crystal, symmetry, case, functional, result, expt.
C10Cl8 (octachloronaphthalene), "P2_1/c, no. 14", -, r2SCAN+D3(BJ)-ATM, average volume per atom 18.3 Å³/atom, "volume 17.53 Å³/atom (100 K, diffraction)"
NiCoCeAs2, "P4/nmm, no. 129", -1.2% strain applied along the [110] axis, r2SCAN, cell length a 4.156 Å; c 9.202 Å; density ρ 8.519 g/cm³; average nearest-neighbor distance ⟨d_NN⟩ 2.497 Å; shortest Ce nearest-neighbour distance 3.091 Å; longest Ce bond length in the first coordination shell 3.519 Å, -
PtNiLi4Se4, "Cm, no. 8", -, GW (G0W0 from r2SCAN), theoretical bandgap energy 1.27 eV, -
ordered ScTa0.5Nb0.5O4, "Pnc2, no. 30", -, r2SCAN, cell length a 5.028 Å; cell length b 4.534 Å; c 12.20 Å; density ρ 5.874 g/cm³; average nearest-neighbor distance ⟨d_NN⟩ 1.967 Å; shortest O nearest-neighbour distance 1.891 Å, -